Simulation summary

BLYP gives LuCr4Al8 (space group I4/mmm) a density of states within about 0.4 eV of the Fermi energy of 0.753 states/eV per atom and a spin polarization near EF of -0.24 %.
PBEsol predicts that orthorhombic Ba₂Cu₃O₅ (space group Cmmm) has a Debye temperature ΘD from the average sound velocity of 375.0 K.
r²SCAN+SOC predicts that tetragonal Ta₃Mo₅ (space group I4mm) has a calculated bandgap of 0.00 eV.
r²SCAN predicts that the (11-20) surface of CaZn (space group R-3m) (6.5 Å film) has a calculated bandgap of 0.00 eV.
HSE12s predicts that a (100)-oriented tetragonal Ti₂Si surface (space group I4/mcm) (film 15.2 angstroms in thickness) has a density of states within about 0.2 eV of the Fermi energy of 0.458 states/eV per atom.
SCAN+rVV10 predicts that monoclinic Ta₃Nb₂Se₄ (space group Cm) has a density of states within about 0.4 eV of the Fermi energy of 0.489 states/eV per atom.
mBEEF gives a (110)-oriented tetragonal TiNb₂Mn₃ surface (space group P4/mmm) (film 4.2 angstroms in thickness) (remark: doubtful: it includes the strain energy of another functional's geometry) a surface formation energy of 2.32 J m⁻².
AM05 gives the (110) surface of NiAu4Cu5 (space group P4/mmm) (4.1 Å film) a density of states within about 0.2 eV of the Fermi energy of 0.544 states/eV per atom.
PBEsol gives an As_Ti center in C15 TiCo₂ (sublattice concentration 1/8) a ΔE_sub of 1.27 eV.
r²SCAN-L gives a V_As⁰ center (site 4 of 4) in monoclinic Ga₈PAs₄Sb₃ (space group Cm) (simulation box of 32 atoms) a calculated energy gap between occupied and unoccupied states of 0.000 eV.
HSE06 predicts that a neutral O vacancy (next to 2 Ge and 1 Pd) in a sheet of Pd2GeO6 (27-atom cell) (remark: doubtful) has an electron affinity of 5.90 eV.
PBEsol+DMFT predicts that an Ag_Fe center in double perovskite Ba₂FeWO₆ (space group Fm3̄m) (sublattice concentration 1/4) has a largest long-lived d-shell local moment in the paramagnetic state of 3.824 Bohr magnetons and a largest instantaneous d-shell moment m_inst of 3.853 Bohr magnetons.
r²SCAN+SOC gives BaAl2O4 (space group P6322) a calculated widest band gap in the vicinity of the Fermi level of 4.528 eV and a calculated energy gap between occupied and unoccupied states of 4.528 eV. Experimentally, BaAl2O4 (P63) has an optical gap of 6.5 eV (roughly, at 10 K, by ultraviolet excitation spectroscopy, on a powder).
PBEsol predicts that a (001)-oriented FeGeO₃ clinopyroxene surface (film 7.5 angstroms in thickness) has a density of states within about 0.2 eV of the Fermi energy of 0.268 states/eV per atom, a spin polarization near EF of -90.90 % and a maximum spin magnetic moment on a single atom of 3.454 Bohr magnetons.
PBEsol+DMFT predicts that monoclinic HfNbS₂Te₂ (space group P2/m) has a largest long-lived d-shell local moment in the paramagnetic state of 0.264 Bohr magnetons, a largest instantaneous d-shell moment m_inst of 1.744 Bohr magnetons and a ratio of the quasiparticle effective mass to the band mass of 1.127.
HSE06+D3 predicts that a 2D sheet of monoclinic Sb₄STe₅ (space group Cm) (2L) has a calculated minimum direct band gap of 0.600 eV.
r²SCAN gives the (110) surface of Cs2PtF6 (space group Fm-3m) (6.3 Å film) an average nearest-neighbor distance of 2.199 Å, a distance between the top and bottom atomic planes of the slab of 5.619 Å and a shortest interatomic contact of 1.948 Å.
PBEsol gives the (110) surface of MnFe4Al3 (space group P4/mmm) (6.0 Å film) an average nearest-neighbor distance of 2.397 Å, a distance between the top and bottom atomic planes of the slab of 4.351 Å and a shortest interatomic contact of 2.293 Å.
HSE06 gives a Sn_Al center in rhombohedral perovskite LaAlO₃ (sublattice concentration 1/8) (remark: doubtful: it includes the strain energy of another functional's geometry) a ΔE_sub of 8.05 eV.
HSE06 gives BaInTaO5 (space group C2/c) a lattice constant a of 7.298 Å, a cell length b of 9.777 Å, a c of 7.736 Å, a density of 6.772 g/cm^3, an average nearest-neighbor distance of 2.084 Å and a lattice parameter β (conventional cell) of 114.3 degrees.
r²SCAN predicts that monoclinic PtSn₂ (space group P2₁/c) has a V/N of 23.3 Å³ per atom. In experiments on PtSn2 (Fm-3m), the volume is 22.19 Å³/atom (diffraction).
vdW-DF3-opt1 gives BaMg6AgAu3 (space group Amm2) a density of states within about 0.4 eV of the Fermi energy of 0.498 states/eV per atom.
r²SCAN gives tetragonal Sc₃Ru₂Co (space group P4/mmm) an E_form of -0.48 eV per atom.
PBEsol gives a Hᵢ⁰ center in trigonal PtPbAsO₆ (space group P312) (pure-element reservoirs, 27-atom supercell) an E_f of -1.30 eV.